{"formula": "PbRh", "sg": "#194", "xc": "r2SCAN meta-GGA", "B0 [GPa]": 125}
{"formula": "V2CsF6", "sg": "#74", "xc": "r2SCAN+rVV10", "density [g/cc]": 4.10, "E_compound − E_competing phases [meV/atom]": -40, "E_coh [eV/atom]": 5.06, "DOS(EF) [per eV per atom]": 0.21}
{"formula": "Mn5Si3-type Zr5Si3", "xc": "DFT (PBE)", "B0 [GPa]": 129}
{"formula": "NaKRbSb", "sg": "#186", "xc": "HSEsol", "calculated band gap [eV]": 0.89}
{"formula": "BeCu4Te2", "sg": "#166", "xc": "PET-MAD, harmonic (on a structure that the potential relaxed and DFT didn't)", "MLIP-predicted lowest ω_opt(Γ) (< 0 if imaginary) [cm^-1]": 25, "MLIP highest zone-center phonon frequency without the non-analytical correction [cm^-1]": 269, "phonon ω_min over cell-doubling q (ML potential, < 0 if imaginary) [cm^-1]": -60, "most negative phonon frequency (MLIP, 0 if no imaginary modes) [cm^-1]": -60, "MLIP maximum phonon frequency [cm^-1]": 306}
{"formula": "CrMnLu2O7", "sg": "#76", "xc": "r2SCAN+U", "remark": "the magnetic order is undecided", "magnetization M [μB per atom]": 0.45}
{"formula": "Tl(PF6)Ar2", "sg": "Fm-3m", "xc": "DD-RSH-CAM with spin-orbit coupling", "calculated bandgap difference (lowest direct − fundamental, DD-RSH-CAM) [eV]": 0.14}
{"formula": "Y2SiS", "sg": "#166", "xc": "r2SCAN+rVV10", "magnetization M [μB per atom]": 0.00}
{"formula": "VTiF6", "sg": "#148", "case": "transition: Curie", "xc": "r2SCAN linear response", "linear-response Curie–Weiss temperature ΘCW [K]": -131, "width of the magnon spectrum calculated by linear response [meV]": 816, "linear-response spin-wave stiffness constant [meV Å²]": 134}
{"formula": "Ag5TlSe3", "sg": "#125", "xc": "HSE06 hybrid DFT", "calculated smallest valence-to-conduction band separation at the same k-point [eV]": 0.64}
{"formula": "AlLiH4", "sg": "#152", "lab value": "AlLiH4 (P21/c): volume = 11.47 Å³/atom (diffraction)", "xc": "r2SCAN meta-GGA", "mean atomic volume [Å3/atom]": 13.0}
{"formula": "FeTiF8", "sg": "C2/m", "xc": "r2SCAN+U", "magnetization M [μB per atom]": 0.00}
{"formula": "Tl4InTe3", "sg": "I4/mcm", "xc": "r2SCAN+rVV10", "magnetization M [μB per atom]": 0.00}
{"formula": "Rb2Te3", "sg": "Pmmn", "xc": "HSE06 hybrid DFT", "calculated band gap [eV]": 1.46}
{"formula": "SnCaLi2", "sg": "#186", "xc": "HSE06 hybrid DFT", "calculated smallest valence-to-conduction band separation at the same k-point [eV]": 1.41, "density [g/cc]": 2.91, "E_compound − E_competing phases [meV/atom]": 39}
{"formula": "HfHgCu2Te4", "sg": "#111", "xc": "r2SCAN+rVV10", "magnetization M [μB per atom]": 0.00}